First-principles data

DFT-r2SCAN predicts that CdHgSe2 [P4/mmm] has a volume per atom of 23.4 Å^3/atom.
SevenNet-0 (machine-learned potential) gives GeO8Sn3 [Immm] a volume per atom of 11.9 Å^3/atom.
MACE-MPA-0 (machine-learned potential) gives Ge2O6ScTa [Fm-3m] a volume per atom of 13.3 Å^3/atom.
DFT-r2SCAN gives Ge3Si7 [Imm2] (at 6 GPa) a volume per atom of 19.7 Å^3/atom.
Experiment gives MnPtSn (F-43m) at ambient pressure a volume of 20.48 Å³/atom (diffraction). DFT-PBEsol predicts that half-Heusler MnPtSn (at a pressure of 3 GPa) has a volume per atom of 18.6 Å^3/atom.
In experiments on InAs (F-43m), the volume is 27.79 Å³/atom (diffraction). DFT-PBE predicts that wurtzite InAs [P63mc] has a volume per atom of 29.6 Å^3/atom.
DFT-PBE gives O5SiZn3 [R3m] a volume per atom of 11.8 Å^3/atom.
When unstrained La (Fm-3m) is measured, the volume is 37.30 Å³/atom (diffraction). DFT (LDA) predicts that hcp La [P63/mmc] (+0.8% biaxial strain in the (0001) plane) has a volume per atom of 32.9 Å^3/atom.